Simulation summary

| compound | space group | case | functional | result | lab value |
|---|---|---|---|---|---|
| orthorhombic NiGe | - | +2% biaxial strain in the (001) plane | r²SCAN | lattice constant a 5.432 Å; lattice constant b 3.502 Å; lattice constant c 5.694 Å; density 8.053 g/cm³; mean distance to the nearest neighbour 2.336 Å; shortest distance from Ni to its first shell of neighbours 2.336 Å | NiGe (Pnma): a = 5.381, b = 3.428, c = 5.811 Å (diffraction, on the paper's own axes) |
| tetragonal MgZr₂Mo | P4/mmm | - | revTPSS | volume 20 Å³ per atom | - |
| rhombohedral HgAl₄As₄S | R3m | - | HSE | calculated band gap 2.0 eV | - |
| Cd6LaSc | P4/mmm | - | PET-OMAD-S (machine-learned potential) | elastic constant C44 27.05 GPa; Poisson's ratio (Hill average) 0.356; longitudinal speed of sound in a polycrystal 3.223 km/s; transverse speed of sound in a polycrystal 1.522 km/s; elastic Debye temperature 180.7 K | - |
| monoclinic K₂Au₂SeS₅ | C2 | - | HSE | formation energy -0.5 eV per atom | - |
| orthorhombic GaAl₂BSb₄ | Imm2 | - | r²SCAN | density of states within about 0.2 eV of the Fermi level 0.400 states/eV per atom | - |
| CoNi4Al5 | P3m1 | - | MACE-MPA-0 (machine-learned potential) | formation energy -0.2 eV per atom | - |
| ScIn3S6 | R-3 | +0.5% biaxial strain in the (10-10) plane | PET-OMat-S (machine-learned potential) | energy relative to the unstrained cell 0.365 meV/atom; mean in-plane stress, positive in tension 0.521 GPa | - |